Calculated properties

GGA-PBEsol run on ScIn3O6 (Pmn21) finished: V/N = 11.4 Å3/atom
GGA-PBEsol run on GaAl2Sb3 (#119) finished: V/N = 29.0 Å3/atom
GGA-PBEsol run on SnSi5C6 (P3m1), -1.6% biaxial strain in the (0001) plane finished: V/N = 10.9 Å3/atom
r²SCAN run on CdMg3S3Se (#160) finished: V/N = 24.2 Å3/atom
LDA run on YPd2Ga (Fm-3m) finished: V/N = 16.9 Å3/atom
r²SCAN run on ruthenium ditelluride (#205), at 2 GPa finished: V/N = 21.9 Å3/atom; vs experiment: RuTe2 (Pa-3) at ambient pressure: volume 21.75 Å³/atom (diffraction)
r²SCAN run on Ca2Pd3Si (#166), (11-20)-plane biaxial strain: +1% finished: V/N = 18.4 Å3/atom
HSE run on ScPb (#63) finished: V/N = 25.1 Å3/atom